DFT results

* PtCoO2 in R-3m, No. 166: DFT-r2SCAN Drude plasma energy ħω_p averaged over directions 4.910 eV, free-carrier plasma energy in the ab plane 6.013 eV, c-axis Drude plasma frequency 0.120 eV, ρ_0λ averaged over transport directions 22.09 10⁻¹⁶ Ω m², resistivity–mean free path product in the basal plane 14.73 10⁻¹⁶ Ω m², ρλ along the c-axis 37290 10⁻¹⁶ Ω m²
* Pd2AuCuSn in P3m1, No. 156: DFT-PBEsol Drude plasma energy ħω_p averaged over directions 6.253 eV, free-carrier plasma energy in the ab plane 6.558 eV, c-axis Drude plasma frequency 5.594 eV, ρ_0λ averaged over transport directions 9.925 10⁻¹⁶ Ω m², resistivity–mean free path product in the basal plane 9.493 10⁻¹⁶ Ω m², ρλ along the c-axis 10.92 10⁻¹⁶ Ω m²
* AgCuPt in F-43m, No. 216: DFT-r2SCAN Drude plasma energy ħω_p averaged over directions 3.369 eV, ρ_0λ averaged over transport directions 20.15 10⁻¹⁶ Ω m², ν_H 0.407, v_L (polycrystal) 3.751 km/s, polycrystalline transverse sound velocity 1.487 km/s, θ_D^el 196.8 K
* gray antimony (Sb): DFT (LDA) Drude plasma energy ħω_p averaged over directions 2.567 eV, free-carrier plasma energy in the ab plane 2.824 eV, c-axis Drude plasma frequency 1.954 eV, ρ_0λ averaged over transport directions 70.22 10⁻¹⁶ Ω m², resistivity–mean free path product in the basal plane 60.69 10⁻¹⁶ Ω m², ρλ along the c-axis 102.4 10⁻¹⁶ Ω m²
* Pd2AuSbSn in P3m1, No. 156: DFT-PBEsol Drude plasma energy ħω_p averaged over directions 5.377 eV, free-carrier plasma energy in the ab plane 5.520 eV, c-axis Drude plasma frequency 5.081 eV, ρ_0λ averaged over transport directions 12.84 10⁻¹⁶ Ω m², resistivity–mean free path product in the basal plane 12.40 10⁻¹⁶ Ω m², ρλ along the c-axis 13.81 10⁻¹⁶ Ω m²
* WC-type VN in P-6m2: DFT-r2SCAN Drude plasma energy ħω_p averaged over directions 1.589 eV, free-carrier plasma energy in the ab plane 1.649 eV, c-axis Drude plasma frequency 1.463 eV, ρ_0λ averaged over transport directions 65.85 10⁻¹⁶ Ω m², resistivity–mean free path product in the basal plane 60.61 10⁻¹⁶ Ω m², ρλ along the c-axis 79.63 10⁻¹⁶ Ω m²; vs lab value: VN (Fm-3m): plasma energy = 6.4 eV (film, 300 nm, spectroscopic ellipsometry), plasma energy = 8.04 eV (film, 295 K, Drude-Lorentz fit to published optical spectra)
* cubic ZrAl3: DFT-PBEsol Drude plasma energy ħω_p averaged over directions 6.728 eV, ρ_0λ averaged over transport directions 9.467 10⁻¹⁶ Ω m², ν_H 0.232, v_L (polycrystal) 6.945 km/s, polycrystalline transverse sound velocity 4.102 km/s, θ_D^el 527.7 K; vs lab value: ZrAl3 (I4/mmm): Poisson's ratio = 0.19 (single crystal), Debye temperature = 577 K (single crystal, 295 K, from elastic constants, ultrasonic velocities)
* LaCuSi in P63/mmc: DFT-PBEsol Drude plasma energy ħω_p averaged over directions 2.484 eV, free-carrier plasma energy in the ab plane 2.864 eV, c-axis Drude plasma frequency 1.453 eV, ρ_0λ averaged over transport directions 33.61 10⁻¹⁶ Ω m², resistivity–mean free path product in the basal plane 26.84 10⁻¹⁶ Ω m²